First-principles data

- AgAsF4 (#123): DFT (r2SCAN) atomic volume 13.0 Å³/atom
- ordered GeTe0.5S1.5 (#5): revTPSS atomic volume 25.3 Å³/atom
- BaSi2 (P4332): DFT (PBEsol) atomic volume 24.6 Å³/atom; vs expt.: BaSi2 (P-3m1): volume = 25.20 Å³/atom (diffraction)
- La2Y3LuO9 (#156), -2.4% [0001] uniaxial strain: DFT (r2SCAN) atomic volume 14.2 Å³/atom